Simulation summary

compound, symmetry, system, functional, remark, result, observed
orthorhombic Cs2PtSSe, Imm2, "v_Pt×, 35 atoms per supercell", HSE06, "doubtful: the moment doesn't fit the electron count, so bands are partly filled on this k-mesh", computed maximum gap around the Fermi energy 1.768 eV; computed energy separation between the highest filled and lowest empty states 0.000 eV; M_tot per cell 1.754 μB; max. atomic spin moment ms 0.213 μB, -
orthorhombic SrCaSn2O6, Pmn2_1, "Ge_Sn, 1-in-8 replacement", TM, -, computed maximum gap around the Fermi energy 2.398 eV; computed energy separation between the highest filled and lowest empty states 2.398 eV, -
rhombohedral In3GaAl3N7, R3m, "v_N× (site 5 of 7), 42 atoms per supercell", HSE06, -, computed maximum gap around the Fermi energy 1.384 eV; computed energy separation between the highest filled and lowest empty states 0.000 eV, -
orthorhombic MgVO3, Cmcm, -, DD-r²SCANH, doubtful, computed maximum gap around the Fermi energy 5.532 eV, -
chalcopyrite silver aluminum sulfide, -, "Al-site vanadium, 1-in-8 replacement", HSE06, -, computed maximum gap around the Fermi energy 2.581 eV; computed energy separation between the highest filled and lowest empty states 2.581 eV; M_tot per cell 2 μB; max. atomic spin moment ms 1.883 μB, "undoped AgAlS2 (I-42d): band gap 3.13 eV (single crystal, room-temperature gap)"
MgCd4S2Te3, R3m, "Zn substituting for Cd (site 3 of 4), 8.33% Zn", HSE06, -, computed maximum gap around the Fermi energy 0.908 eV; computed energy separation between the highest filled and lowest empty states 0.908 eV, -
monoclinic Sc2GaAlN4, P2/m, "In_Al, 1-in-4 replacement", DSH, -, computed maximum gap around the Fermi energy 2.894 eV; computed energy separation between the highest filled and lowest empty states 2.894 eV, -
ordered inverse spinel magnesium orthotitanate, -, "Sc_Ti, 1-in-4 replacement", HSE06, -, computed maximum gap around the Fermi energy 4.426 eV; computed energy separation between the highest filled and lowest empty states 0.174 eV; M_tot per cell 1 μB; max. atomic spin moment ms 0.309 μB, -